First-principles data

Within r2SCAN+rVV10, the Ca3AlN3(100) surface [P21/c, no. 14] is found to have a surface formation energy of 1.2 J m⁻².
Within r²SCAN, K3Nd(PO4)2 [P21/m, no. 11] is found to have a modulus of rigidity of 27 GPa and a Young's modulus of elasticity of 69 GPa.
Within r²SCAN, the Ta6Zn7(01-18) surface [R-3m, no. 166] is found to have a surface formation energy of 2.5 J m⁻².
ZnSn(BO3)2 [R-3, no. 148] was studied in r²SCAN, where its density ρ equals 5.20 g/cm³, its energy above the lowest-energy combination of other phases equals 5 meV atom⁻¹ and its energy of cohesion equals 5.58 eV/atom.
Mn2Co3Al [P-3m1, no. 164] was studied in r²SCAN, where its K0 equals 201 GPa.
Within r²SCAN, the TiCrC2(10-14) surface [R-3m, no. 166] is found to have an Ead (intact H2, r2SCAN) of -0.15 eV.
Within r2SCAN+rVV10, YScSe2 [R3m, no. 160] is found to have a modulus of rigidity of 52 GPa and a Young's modulus of elasticity of 130 GPa.
Within r²SCAN, La6Au2C [P21/c, no. 14] is found to have a V/N of 30 Å³ per atom.
Within r2SCAN+rVV10, InSbSe [P-3m1, no. 164] is found to have a magnetization M of 0.0 μB per atom.
Within r²SCAN, the GdLu3O6(100) surface [Ibca, no. 73] is found to have a surface formation energy of 1.9 J m⁻².
Mn4Ir7Ge6 [Im-3m, no. 229] was studied in r2SCAN, from the Fermi surface, where its mean plasma frequency equals 2.60 eV.
Zr3TaO [Pm-3m] was studied in r²SCAN, where its V/N equals 18 Å³ per atom.
Within r2SCAN+rVV10, KLiSi2O5 [P21, no. 4] is found to have a m*_DOS,e of 0.50 mₑ, a valence-band DOS effective mass of 19.51 mₑ, a minimum energy separation to the next conduction band for states near the CBM of 2.25 eV, a lightest principal electron mass of 0.49 mₑ, a largest principal value of the conduction-band effective mass tensor of 0.54 mₑ and an energy separation between the CBM and the opposite-spin conduction band edge of 0.00 eV.
Cd4MnTe5 [I-4] was studied in HSE06, where its computed minimum direct energy gap equals 1.93 eV. Experiment gives Cd4MnTe5 (alloy, F-43m) a band gap of 1.72 eV (UV-visible-NIR absorption edge).
Hf7Ti16IrO48 [P1, no. 1] was studied in HSE06, where its computed band gap Eg equals 1.9 eV.
AuAsN2 [I-42d] was studied in r²SCAN, where its formation energy equals 0.8 eV/atom.